## HfPtVS6 [P312]
rev-vdW-DF2 results
density of states within about 0.4 eV of the Fermi level: 0.396 states/eV per atom
spin polarisation near the Fermi level: 84.92 %
largest spin moment on one atom: 1.076 μB

## La2NP [P4/nmm]
HSE06 results
calculated band gap: 0.41 eV

## trigonal VTi2Si2C5 [P3m1], +3% biaxial strain in the (11-20) plane
HSE06 results
volume: 12.1 Å³/atom

## BaTaNO2 [P4/mmm]
SevenNet-l3i5 (machine-learned potential) results
energy of formation: -2.31 eV/atom

## Ag2Zn3Al3 [R32]
r2SCAN+SOC results
volume: 15.8 Å³/atom

## monoclinic Ag2GeO3 [Cc]
r2SCAN results
density: 6.217 g/cm³
mean distance to the nearest neighbour: 1.903 Å
lattice constant a: 5.738 Å
lattice constant b: 11.55 Å
lattice constant c: 5.606 Å
β of the conventional cell: 104.6 °

## trigonal MgHg2Te3 (magnesium mercury telluride) [P-3m1]
PBEsol results
density of states within about 0.2 eV of the Fermi level: 0.520 states/eV per atom

## tetragonal Fe-Pt-Ni compound FePt3Ni12 [P4/mmm], at 8 GPa
r2SCAN results
net moment: 0.81 μB/atom

## rhombohedral ordered Hg0.2Mg0.8S0.2Se0.8 [R3m]
PBEsol results
volume: 26.0 Å³/atom

## triclinic C28H24N2O4S4 [P-1], at 1.5 GPa
r2SCAN+D3(BJ) results
remark: doubtful: two programs disagree under rVV10
change in volume: -8.106 %

## orthorhombic Cs4TlAs3 (cesium thallium arsenide) [Pmm2]
PBEsol results
density of states within about 0.2 eV of the Fermi level: 0.422 states/eV per atom

## tetragonal V-Ir compound V3Ir2 [P4/mmm]
PET-OMat-S (machine-learned potential) results
remark: without LO-TO splitting
top optical phonon: 347 cm-1

## trigonal Nb3CrAl2C2 (niobium chromium aluminum carbide) [P3m1]
PBEsol results
elastic constant C33: 305.3 GPa
elastic constant C44: 148.3 GPa
Poisson's ratio (Hill average): 0.232
longitudinal speed of sound in a polycrystal: 7.457 km/s
transverse speed of sound in a polycrystal: 4.405 km/s
elastic Debye temperature: 610.6 K

## cubic Nb-V-Rh compound NbV4Rh [F-43m]
PBEsol results
Poisson's ratio (Hill average): 0.344
longitudinal speed of sound in a polycrystal: 6.167 km/s
transverse speed of sound in a polycrystal: 3.007 km/s
elastic Debye temperature: 418.1 K

## ZnS [P63mc], at 10 GPa
HSE06 results
lattice constant a: 3.698 Å
lattice constant c: 42.32 Å
density: 4.518 g/cm³
mean distance to the nearest neighbour: 2.265 Å
shortest distance from Zn to its first shell of neighbours: 2.265 Å
longest distance from Zn to its first shell of neighbours: 2.270 Å
experimental value: ZnS (hexagonal, P63mc) at ambient pressure: density = 4.09 g/cm³

## monoclinic Ti-Nb compound Ti2Nb5 [C2/m], on the lattice of Ti2Mo5
PBEsol results
density of states within about 0.2 eV of the Fermi level: 1.512 states/eV per atom

## 1T-NbTe2, -1.6% uniaxial strain along [11-20]
PBEsol+D3(BJ)-ATM results
volume: 23.6 Å³/atom
experimental value: unstrained NbTe2 (C2/m): volume = 26.20 Å³/atom (diffraction)

## Zr2GaSe4 [P2/m]
MACE-MPA-0 (machine-learned potential) results
volume: 26.0 Å³/atom

## cubic Np [Im-3m]
LDA (VWN) results
density of states within about 0.2 eV of the Fermi level: 3.316 states/eV per atom
mean Fermi velocity: 2.956 10⁵ m/s

## tetragonal LiAgAlInS4 [I-4], +1.5% shear strain between [001] and [100]
SG4 results
remark: doubtful
hole mass (harmonic mean over directions): 1.531 m_e

## rhombohedral CaCoNi3O8 (calcium cobalt nickel oxide) [R-3m]
CHGNet 0.3.0 (machine-learned potential) results
remark: without LO-TO splitting
top optical phonon: 588 cm-1

## monoclinic Hf2VSe4Te2 [C2/m], at 1.5 GPa
r2SCAN+D3(BJ) results
lattice constant a: 14.12 Å
lattice constant b: 3.680 Å
lattice constant c: 8.810 Å
density: 7.401 g/cm³
mean distance to the nearest neighbour: 2.639 Å
shortest distance from Se to its first shell of neighbours: 2.558 Å

## tetragonal CaMn2P2 (calcium manganese phosphide) [I4/mmm], -0.5% biaxial strain in the (001) plane
LDA results
calculated band gap: 0.00 eV

## triclinic AgGaP2SeS5 [P1]
r2SCAN results
remark: doubtful
hole mass (harmonic mean over directions): 1.056 m_e